Calculated properties

We ran rev-vdW-DF2 on In2B3Sb5 (Fmm2) (under an applied pressure of 0.5 GPa) and found that its volume is 24 Å3/atom.

We ran r2SCAN+D4 on In3Sb2As (I-4m2) and found that its volume is 33 Å3/atom.

We ran DFT (PBEsol) on AlGa2YN4 (Pm) and found that its lattice parameter a is 5.198 Å, its b lattice parameter is 3.304 Å, its c-axis lattice parameter is 5.853 Å, its mass per unit volume is 5.144 g/cm^3, its avg. NN distance rNN is 1.942 Å and its cell angle beta (conventional cell) is 90.99 degrees.

We ran HSE06@PBE on AZTS (Ag2ZnSnS4) (I-42m) ((100)-plane biaxial strain: +0.8%) and found that its theoretical bandgap energy is 1.2 eV.

We ran DFT (r2SCAN) on TiMoAgCu2 (I4mm) and found that its mass per unit volume is 8.720 g/cm^3, its avg. NN distance rNN is 2.689 Å, its lattice parameter a is 2.711 Å, its c-axis lattice parameter is 19.62 Å and its ⟨dNN⟩ (Mo site, 12-fold coordination) is 2.778 Å.

We ran MACE-MPA-0 (machine-learned potential) on Ga2V (P6222) and found that its lowest q = 0 optical phonon frequency ν_opt (minus sign if imaginary) is 60.60 cm^-1.

When B8 magnesium telluride ((10-10)-plane biaxial strain: -2%) is calculated with BLYP, the direction-averaged hole mass mh (harmonic mean) is 0.271 m_e, the energy relative to the unstrained structure is 5.314 meV/atom and the direction-averaged in-plane stress σip (positive for tension) is -1.650 GPa.

We ran SevenNet-l3i5 (machine-learned potential) on Al5Co2Rh5Ti2 (P4mm) and found that its GH is 51.39 GPa, its VRH Young's modulus is 142.1 GPa, its elastic stiffness constant C11 is 236.4 GPa, its elastic stiffness constant C12 is 179.3 GPa, its elastic stiffness constant C13 is 190.2 GPa and its elastic stiffness constant C33 is 229.5 GPa.

When GaAlSb2 (R3m) (-2.25% uniaxial strain along [0001]) is calculated with SevenNet-l3i5 (machine-learned potential), the lowest q = 0 optical phonon frequency ν_opt (minus sign if imaginary) is 40.70 cm^-1.

When zinc-blende ZnS (F-43m) (+2% uniaxial strain along [111], other dimensions held) is calculated with DFT (PBEsol) (remark: without LO-TO splitting), the maximum zone-center phonon frequency (no LO-TO splitting) is 272 cm^-1. Measurements on unstrained ZnS (F-43m) find a highest zone-centre phonon of 277 cm⁻¹ (Raman scattering at room temperature).

When zinc telluride (ZnTe) (P6422) ((0001)-plane biaxial strain: +1.5%) is calculated with DFT (PBEsol), the out-of-plane strain ε⊥ for the (0001) orientation is -1.289 %.

When In8As5Sb3 (Pm) ((100)-plane biaxial strain: -1.5%) is calculated with DFT (PBE), the lattice parameter a is 9.110 Å, the b lattice parameter is 4.430 Å, the c-axis lattice parameter is 12.50 Å, the mass per unit volume is 5.457 g/cm^3, the avg. NN distance rNN is 2.700 Å and the min. In–1NN distance is 2.654 Å.